DFT results

Within r2SCAN+D4, rock-salt NaCl is found to have a longitudinal acoustic velocity (vL) of 4.82 km/s, a shear-wave speed of 2.81 km/s and a Debye temperature TD of 329 K. In the lab, it shows a longitudinal speed of sound of 4.528 km/s (NaCl structure, polycrystal, derived from elastic constants and density, VRH average), a transverse speed of sound of 2.61 km/s (Voigt-Reuss-Hill average of measured elastic constants) and a Debye temperature of 322 K.

rock-salt cesium hydride [Fm-3m] was studied in SCAN, where its a equals 6.351 angstrom. Experimentally, CsH (Fm-3m) has a = 6.38 Å (NaCl type (B1)).

Within r2SCANh, orthorhombic NiLa [Cmcm] is found to have a ΔEf of -0.27 eV per atom. When it is measured, the formation enthalpy is -49.6 kJ/mol (298 K, high temperature calorimetry).

Within AM05, cubic HoN (holmium mononitride) [Fm-3m] is found to have an a of 4.820 angstrom. In the lab, it shows a = 4.877 Å (NaCl type).

Within AM05, blue gold (In2Au) is found to have a second-order elastic constant C33 of 90.4 GPa, a second-order elastic constant C44 of 24.5 GPa and a second-order elastic constant C66 of 24.5 GPa.

L21 SnHfRu2 was studied in HSEsol, where its ΔEf equals -0.89 eV per atom.

CsBi4Te6 [C2/m] was studied in optB86b-vdW, where its ΔEf equals -0.37 eV per atom.

YbVO4 [I41/amd] was studied in vdW-DF3-opt2, where its magnetic moment equals 0.17 Bohr magnetons per atom.

beta-gallium(III) oxide was studied in BEEF-vdW, where its cell volume per atom equals 11.1 Å3/atom. As measured, it has a volume of 10.44 Å³/atom (273 K, diffraction).

Within B3LYP, BaTi5O11 [P21/c] is found to have a cell volume per atom of 12.2 Å3/atom. Experiment gives it a volume of 11.77 Å³/atom (diffraction).

Within BLYP, Heusler GaVMn2 is found to have a magnetic moment of 0.49 Bohr magnetons per atom. In the lab, GaVMn2 (Fm-3m) shows a saturation moment per atom of 0.45 μB (polycrystal, 5 K, SQUID VSM magnetisation).

Within DD-RSH-CAM with spin-orbit coupling, LiGaS2 [Pna21] (on the r2SCAN structure) is found to have a computed band-gap energy of 5.11 eV. As measured, it has a band gap of 4.15 eV.

zircon-type ScPO4 [I41/amd] was studied in vdW-DF2 (remark: without LO-TO splitting), where its highest Γ-point phonon frequency equals 982 cm^-1.

Within rVV10, cubic perovskite BZO is found to have an a of 4.242 angstrom. Experiment gives it a = 4.192 Å (cubic perovskite).

beta-triniobium octabromide was studied in optB86b-vdW, where its cell volume per atom equals 25.5 Å3/atom. As measured, it has a volume of 25.64 Å³/atom (diffraction).

wurtzite indium(III) nitride [P63mc] was studied in vdW-DF-cx, where its longitudinal acoustic velocity (vL) equals 5.42 km/s, its shear-wave speed equals 2.75 km/s and its Debye temperature TD equals 366 K. As measured, InN (P63mc) has a Debye temperature of 660 K (wurtzite, calorimetric, calorimetry).

spinel mercury chromium selenide was studied in HSEsol, where its computed direct band gap equals 0.51 eV. Experimentally, it has an optical gap of 0.44 eV (spinel, 78 K, optical measurements).

InTi2C MAX phase was studied in PBE+D3 (remark: without LO-TO splitting), where its highest Γ-point phonon frequency equals 650 cm^-1.

1:2 ordered perovskite barium magnesium niobate was studied in r2SCANh, where its high-frequency dielectric constant ε∞ equals 4.29.

Within HISS, xenotime YPO4 [I41/amd] (on the r2SCAN structure) is found to have a computed band-gap energy of 8.85 eV. In the lab, it shows a band gap of 8.1 eV.

KTA (potassium titanyl arsenate) was studied in RPBE, where its ΔEf equals -2.00 eV per atom.

Within HSE06, triclinic Mo10Ag6O33 [P-1] (remark: it relaxed far from the starting structure) is found to have a high-frequency dielectric constant ε∞ of 3.91.

Within PBE+D3, tetragonal PdCs2Se8 [I41/acd] is found to have a computed direct band gap of 1.14 eV.

smithsonite (ZnCO3) [R-3c] was studied in BLYP, Reuss's bound, as under hydrostatic pressure, where its K0 equals 101 GPa. In the lab, ZnCO3 (R-3c) shows a bulk modulus of 124 GPa (compression equation of state).